DFT-LDA run on GaAs in Cmc2₁, #36 finished: volume per atom = 22.2 Å3/atom [experimental value: GaAs (F-43m): volume = 22.59 Å³/atom (diffraction)]
r²SCAN run on L12 PtCu₃ finished: volume per atom = 12.5 Å3/atom
MACE-MPA-0 (machine-learned potential) run on SbNO in P3₂, #145 finished: volume per atom = 19.2 Å3/atom
GGA-PBEsol run on InAl₃P₂As₂ in Cm, #8 finished: volume per atom = 22.8 Å3/atom
HSE run on YSH in P6₃/mmc, #194, (11-20) plane strained biaxially by +1% finished: volume per atom = 15.2 Å3/atom
DFT-LDA run on WV₂ in Fd-3m, #227 finished: volume per atom = 13.5 Å3/atom
GGA-PBEsol run on KInO₂ in P6₃/mmc, #194 finished: volume per atom = 14.4 Å3/atom
r²SCAN run on Lu₂O₂Te in P-3m1, #164 finished: volume per atom = 17.8 Å3/atom
r²SCAN run on ordered PdIn₀.₅Al₀.₅ in Fm-3m, #225 finished: volume per atom = 15.9 Å3/atom
GGA-PBEsol run on WAl₅ in R32, #155 finished: volume per atom = 15.2 Å3/atom
PET-OMat-S (machine-learned potential) run on Mg₂Hf₂AsP₃ in Pm, #6 finished: volume per atom = 19.3 Å3/atom
r²SCAN run on BaRhGe3 in I4mm finished: volume per atom = 21.2 Å3/atom
PET-OMat-S (machine-learned potential) run on V₂WRh in P4/mmm, #123 finished: volume per atom = 14.3 Å3/atom
SevenNet-0 (machine-learned potential) run on BSi2Sb in I-42d finished: volume per atom = 19.2 Å3/atom
r²SCAN run on Ag₂HgSnSe₄ in I-42m, #121 finished: volume per atom = 28.2 Å3/atom [experimental value: Ag2HgSnSe4 (Pmn21): volume = 27.13 Å³/atom (diffraction)]
HISS run on Cu₃AsS₄ in P-43m, #215, -1% axial strain in the [110] direction finished: volume per atom = 18.2 Å3/atom [experimental value: unstrained Cu3AsS4 (Pmn21): volume = 18.46 Å³/atom (diffraction)]